[PBE] AuLiMgSn (F-43m, no. 216): volume = 19.1 Å³/atom; vs experiment: volume 16.89 Å³/atom (diffraction)
[r2SCAN] KMn4AsS3 (P4/mmm): formation energy = -0.97 eV/atom
[r2SCAN] Mn2Ni4Zn (P2/m, no. 10): net magnetic moment = 1.10 μB/atom
[r2SCAN] CoWN2 (P63/mmc): volume = 9.7 Å³/atom